[r2SCAN meta-GGA] cubic ordered Sc0.75Al0.25N (P-43m, #215), -0.75% strain applied along the [110] axis: ρ = 3.371 g cm⁻³, mean distance to the closest neighbouring atom = 1.999 angstrom, shortest center-to-vertex distance in the Sc coordination polyhedron = 2.096 angstrom, longest Sc–neighbour distance in the first coordination sphere = 2.103 angstrom, mean transverse normal strain = 0.253 %
[DFT (PBEsol)] rock-salt VC (Fm-3m), +1.6% biaxial strain in the (001) plane: ρ = 5.790 g cm⁻³, mean distance to the closest neighbouring atom = 2.052 angstrom, shortest center-to-vertex distance in the C coordination polyhedron = 2.052 angstrom, longest C–neighbour distance in the first coordination sphere = 2.098 angstrom, lattice strain perpendicular to the (001) planes = -0.614 % [measured: unstrained VC (NaCl type, Fm-3m): density 5.81 g/cm³ (theoretical (from lattice))]
[PBE+D3(BJ)] monoclinic ordered PtS0.5Se1.5 (P2/m, #10): ρ = 9.489 g cm⁻³, mean distance to the closest neighbouring atom = 2.468 angstrom, unit-cell parameter a = 4.811 angstrom, length of lattice vector b = 7.440 angstrom, c-axis length = 6.446 angstrom, lattice parameter β (conventional cell) = 90.39 degrees
[DFT (PBEsol)] KLaTi2O6 (P4/mmm): ρ = 5.208 g cm⁻³, mean distance to the closest neighbouring atom = 2.092 angstrom, unit-cell parameter a = 3.887 angstrom, c-axis length = 7.805 angstrom, mean distance d_avg of the 12 nearest atoms from the K site = 2.832 angstrom
[DFT (PBE)] ZrTiS4 (P21/m): ρ = 3.849 g cm⁻³, mean distance to the closest neighbouring atom = 2.492 angstrom, unit-cell parameter a = 6.476 angstrom, length of lattice vector b = 3.733 angstrom, c-axis length = 10.03 angstrom, lattice parameter β (conventional cell) = 107.9 degrees
[DFT (PBEsol)] 3R-CuInO2: ρ = 6.445 g cm⁻³, mean distance to the closest neighbouring atom = 1.911 angstrom, unit-cell parameter a = 3.297 angstrom, c-axis length = 17.27 angstrom, mean distance d_avg of the 2 nearest atoms from the Cu site = 1.823 angstrom [measured: a = 3.292, c = 17.388 Å (delafossite)]
[DFT (PBE)] ZrMoSi2 (R-3m): ρ = 5.781 g cm⁻³, mean distance to the closest neighbouring atom = 2.556 angstrom, unit-cell parameter a = 3.686 angstrom, c-axis length = 17.82 angstrom, mean distance d_avg of the 6 nearest atoms from the Mo site = 2.514 angstrom
[DFT (PBEsol)] α-Ga2O3 (R-3c, #167): ρ = 6.394 g cm⁻³, mean distance to the closest neighbouring atom = 1.932 angstrom, unit-cell parameter a = 5.006 angstrom, c-axis length = 13.46 angstrom, mean distance d_avg of the 4 nearest atoms from the O site = 2.006 angstrom [measured: density 6.44 g/cm³ (α, X-ray density), a = 4.979, c = 13.429 Å (α (corundum type), 297 K, X-ray diffraction)]
[DFT (PBEsol)] tetragonal intermetallic Fe2CoMn (P4/mmm, #123) (remark: doubtful): ρ = 9.068 g cm⁻³, mean distance to the closest neighbouring atom = 2.435 angstrom, unit-cell parameter a = 2.435 angstrom, c-axis length = 6.969 angstrom, mean distance d_avg of the 12 nearest atoms from the Mn site = 2.443 angstrom
[DFT-LDA] LuGe2TaO6 (Fm-3m): ρ = 7.528 g cm⁻³, mean distance to the closest neighbouring atom = 2.145 angstrom, unit-cell parameter a = 8.077 angstrom, mean distance d_avg of the 6 nearest atoms from the Lu site = 2.089 angstrom
[DFT (PBEsol)] trigonal hafnium titanium ruthenium nitride HfTiRuN3 (P3m1, #156): ρ = 10.17 g cm⁻³, mean distance to the closest neighbouring atom = 2.141 angstrom, unit-cell parameter a = 3.175 angstrom, c-axis length = 6.909 angstrom, mean distance d_avg of the 6 nearest atoms from the Ru site = 2.111 angstrom
[DFT (PBE)] half-Heusler NbRuSb (F-43m, #216): ρ = 8.846 g cm⁻³, mean distance to the closest neighbouring atom = 2.680 angstrom, unit-cell parameter a = 6.189 angstrom, mean distance d_avg of the 8 nearest atoms from the Ru site = 2.680 angstrom [measured: a = 6.137 Å (experimental value quoted from Evers et al.)]
[r2SCAN meta-GGA] rock-salt YSe, (001) biaxial strain, ε = -1.2%: ρ = 5.962 g cm⁻³, mean distance to the closest neighbouring atom = 2.845 angstrom, shortest center-to-vertex distance in the Y coordination polyhedron = 2.845 angstrom, longest Y–neighbour distance in the first coordination sphere = 2.888 angstrom, lattice strain perpendicular to the (001) planes = 0.304 %
[DFT (PBE)] rhombohedral Al6P5As (R3, #146): ρ = 2.547 g cm⁻³, mean distance to the closest neighbouring atom = 2.389 angstrom, unit-cell parameter a = 6.775 angstrom, c-axis length = 19.27 angstrom, mean distance d_avg of the 4 nearest atoms from the Al site = 2.400 angstrom
[DFT (PBE)] tetragonal ordered AlP0.5As0.5 (P-4m2, #115): ρ = 2.996 g cm⁻³, mean distance to the closest neighbouring atom = 2.418 angstrom, unit-cell parameter a = 3.971 angstrom, c-axis length = 5.618 angstrom, mean distance d_avg of the 4 nearest atoms from the Al site = 2.433 angstrom
[DFT (PBE)] Zn2SnGeO6 (R3): ρ = 6.235 g cm⁻³, mean distance to the closest neighbouring atom = 1.974 angstrom, unit-cell parameter a = 5.227 angstrom, c-axis length = 14.12 angstrom, mean first-shell distance at the Zn site = 2.121 angstrom